## InGa3P2As2 (space group Pmm2, #25), (001) biaxial strain, ε_∥ = +1%, ε_⊥ = 0
GLLB-SC results
calculated direct band gap: 1.149 eV

## RbPbI2Br (space group Pmmm)
PBEsol results
calculated direct band gap: 2.031 eV

## NaBiTi2O6 (space group P4mm)
HSE06 results
calculated direct band gap: 4.062 eV
lab value: Bi0.5Na0.5TiO3 (rhombohedral perovskite, R3c): band gap 3.07 eV (powder, UV-vis absorption)

## ordered Mg0.5Cd0.5Te (space group R3m, #160)
HSE06 results
calculated direct band gap: 1.963 eV

## In2Ga6Se5S3 (space group P3m1, #156), (0001) plane strained biaxially by -2.25%
PBE+D3(BJ) results
calculated direct band gap: 1.062 eV

## stishovite (SiO2), strained +3.6% in shear between [100] and [001]
HSE06@PBE results
calculated direct band gap: 7.814 eV
lab value: unstrained SiO2 (P42/mnm): optical gap 8.75 eV (single crystal, 290 K, optical absorption threshold)

## PtSe2, sheet, +1% uniaxial strain in its plane, at right angles to a shortest lattice vector, other dimensions held
LDA (VWN) results
calculated direct band gap: 1.481 eV

## CsCu2Cl3 (space group Cmcm, #63), same cell size and shape as CsCu2Br3
HSEsol results
calculated direct band gap: 3.489 eV

## HfSnO4 (space group Cmmm, #65)
GW (G₀W₀@LDA) results
calculated direct band gap: 4.251 eV

## ordered Na0.75Li0.25S (space group P-3m1, #164), (0001) plane strained biaxially by +1.2%
GW (G₀W₀@PBE) results
calculated direct band gap: 2.991 eV

## MgI2O6 (space group P3, #143), (0001) biaxial strain, ε_∥ = +1.6%, ε_⊥ = 0
HSE06@PBE results
calculated direct band gap: 4.944 eV

## In6Ga2Se5S3 (space group P3m1, #156), uniaxial strain ε = +3% along [1-100]
GLLB-SC results
calculated direct band gap: 0.818 eV

## WS2 (space group P63/mmc, #194)
LDA results
calculated direct band gap: 1.883 eV
lab value: smallest direct gap 2.0 eV (300 K, A exciton transition energy, exciton binding not added)

## Sc4AlGaN6 (space group C2, #5), same cell size and shape as Sc4AlInN6
HSE03 results
calculated direct band gap: 2.528 eV

## CsKSn2Br6 (space group P4/mmm, #123), same cell size and shape as CsKSn2I6
HSE06@PBE results
calculated direct band gap: 1.781 eV

## HfGeSi4N8 (space group Pm, #6)
revPBE results
calculated direct band gap: 3.002 eV